First-principles data

formula & symmetry & theory & bulk modulus K [GPa] & measured \\
\hline
Y$_{3}$GaN & Pm$\bar{3}$m & r2SCAN & 95 & - \\
Mn2YPN & Cmcm, #63 & r2SCAN & 112 & - \\
Zn$_{2}$Ni$_{3}$SbO$_{8}$ & R$\bar{3}$m & r2SCAN & 178 & - \\
Ti$_{6}$O & P$\bar{3}$1c & r2SCAN & 141 & - \\
FeAl & P4/mmm & r2SCAN & 110 & FeAl (Pm-3m): bulk modulus = 152 GPa \\
Ca$_{2}$CuZn$_{2}$P$_{3}$ & P6$_{3}$/mmc & r2SCAN+rVV10 & 79 & - \\
Hf2FeSi2 & C2/m & r2SCAN & 154 & - \\
Pd$_{2}$Ag & Immm & r2SCAN & 153 & - \\
triclinic FeVO$_{4}$ & - & r2SCAN+U & 97 & bulk modulus = 80 GPa (give or take 4, by x-ray diffraction under pressure, on a single crystal) \\
BaCrN$_{2}$ & P4/nmm & r2SCAN & 113 & - \\
Co$_{2}$Ge & Pnma & r2SCAN & 201 & - \\
Ge$_{5}$Te$_{6}$ & C2/c & r2SCAN & 19 & - \\
Ca2Ni7P4 & Pmn21 & r2SCAN & 140 & - \\
BaSrMgP$_{2}$ & Cmc2$_{1}$ & r2SCAN+rVV10 & 42 & - \\
Zr$_{4}$CuAl & P$\bar{6}$m2 & r2SCAN & 105 & - \\
Sr$_{2}$Ga$_{3}$Si & P$\bar{6}$m2 & r2SCAN & 52 & - \\
Ho$_{4}$AsS$_{3}$ & Pm$\bar{3}$m & r2SCAN & 101 & - \\
SrAl$_{12}$O$_{19}$ & P6$_{3}$/mmc & r2SCAN+rVV10 & 222 & - \\
BaAg$_{2}$Au$_{4}$ & I4/mmm & r2SCAN & 84 & - \\
LTT Nd$_{2}$NiO$_{4}$ & - & r2SCAN & 148 & - \\
Cu$_{6}$Mn$_{9}$O$_{20}$ & P$\bar{1}$ & r2SCAN+U & 163 & - \\
Zr$_{5}$Sb$_{3}$S & P6$_{3}$/mcm & r2SCAN & 123 & - \\
Mg$_{4}$Se$_{3}$S & R3m & r2SCAN+rVV10 & 53 & - \\
Nb6SiC3 & P21/m & r2SCAN & 238 & - \\